| compound | space group | case | experimental value | functional | remark | ω_max(Γ) [cm⁻¹] |
|---|---|---|---|---|---|---|
| KTaO3 | Pm-3m | - | highest zone-centre phonon = 546 cm⁻¹ (single crystal, 300 K, hyper-Raman scattering) | MACE-MPA-0 (machine-learned potential) | without LO-TO splitting | 487 |
| cubic NbN | - | - | - | MACE-MPA-0 (machine-learned potential) | without LO-TO splitting | 363 |
| B2S2Te | I41md | - | - | PET-MAD-S 1.6 (machine-learned potential) | without LO-TO splitting | 751 |
| B3 AgCl | - | - | AgCl (Fm-3m): highest zone-centre phonon = 105 cm⁻¹ (290 K, far-infrared reflection) | DFT-PBEsol | without LO-TO splitting | 143 |
| MgIn2H8 | P-3m1 | - | - | rev-vdW-DF2 | without LO-TO splitting | 1872 |
| IrCu | P63/mmc | - | - | SevenNet-l3i5 (machine-learned potential) | without LO-TO splitting | 240 |
| Na4H3F | P4/mmm | under +1.5% shear between [110] and [001] | - | SevenNet-l3i5 (machine-learned potential) | without LO-TO splitting | 940 |
| NaYF4 | R-3m | - | - | PET-MAD-S 1.6 (machine-learned potential) | without LO-TO splitting | 457 |
| Sn2GeC | Cm | - | - | PET-MAD-S 1.6 (machine-learned potential) | without LO-TO splitting | 523 |
| Al2InN3 | Immm | on the lattice of Sc2InN3 | - | DFT-PBE | without LO-TO splitting | 492 |
| zircon-type HfSiO4 | - | +3.6% uniaxial strain parallel to [100] | unstrained HfSiO4 (I41/amd): highest zone-centre phonon = 1022 cm⁻¹ (powder, Raman spectroscopy) | DFT-PBE | without LO-TO splitting | 966 |
| Pb3C2Ge | I-4m2 | - | - | DFT (LDA) | without LO-TO splitting | 507 |
| ordered Mg0.5Zn0.5O | P4/mmm | -2.25% equibiaxial strain in (100), other strain components zero | - | DFT-PBE | without LO-TO splitting | 532 |
| MoSiC2 | P63mc | +2% (0001) biaxial strain | - | r2SCAN+D3(BJ) | without LO-TO splitting | 761 |
| GaAlBAs3 | P3m1 | +0.8% (0001) biaxial strain | - | SevenNet-0 (machine-learned potential) | without LO-TO splitting | 536 |
| MoSnS4 | P-4m2 | - | - | DFT (LDA) | without LO-TO splitting | 354 |